TiNbGe(100) surface (No. 129), 10.8 Å thick by WC => theoretical bandgap energy 0.00 eV
SnSbTe3 (No. 11) by rVV10 => theoretical bandgap energy 0.00 eV
Ag2GeS3(001) surface (No. 14), 11.7 Å thick by GGA-PBEsol => theoretical bandgap energy 1.55 eV; vs measured: bulk Ag2GeS3 (Cmc21): band gap = 2.04 eV (powder, UV-vis diffuse reflectance)
Sc2Ni6Si(0001) surface (No. 164), 5.3 Å thick by GGA-PBEsol => theoretical bandgap energy 0.00 eV